crystal & space group & system & method & remark & result & lab value \\
\hline
NiZnSiO₄ & Pnma, No. 62 & - & PBE+U & - & mean atomic volume 11 Å³/atom & - \\
cubic BaTiO₃ & Pm3̄m, No. 221 & under uniaxial strain of -1% in the [001] direction & rigid-ion Morse (force field) & - & mean atomic volume 13 Å³/atom & unstrained BaTiO3 (Pm-3m): volume 12.86 Å³/atom (diffraction) \\
NaAlH4 & I41/a & -3% biaxial strain in the (001) plane & GW (G0W0 from PBE) & - & computed smallest direct gap 7.053 eV & - \\
cubic Y₂O₃ & - & under an applied pressure of 4 GPa & HSE06@PBE & - & computed smallest direct gap 5.941 eV & Y2O3 (Ia-3) at ambient pressure: band gap 5.8 eV \\
NaInSTe & Pmm2, No. 25 & - & DFT (LDA) & - & computed energy gap 0.0 eV & - \\
SnSi₃CGe₃ & Cm, No. 8 & under biaxial strain of +1.5% in the (010) plane, other dimensions fixed & DFT (PBEsol) & - & density of states N(E) averaged over approximately EF ± 0.2 eV 0.187 states/eV per atom; strain energy 5.106 meV atom⁻¹; average in-plane stress (tensile positive) 2.810 GPa & - \\
GaNbS₂Se₂ & P2/m, No. 10 & - & DFT (PBEsol) & doubtful: it includes the strain energy of another functional's geometry & formation energy per atom -0.6 eV/atom & - \\
delafossite ScCuO₂ & R3̄m, No. 166 & under an applied pressure of 4.5 GPa & rigid-ion Morse (force field) & - & mean atomic volume 12 Å³/atom & ScCuO2 (R-3m) at ambient pressure: volume 12.75 Å³/atom (diffraction) \\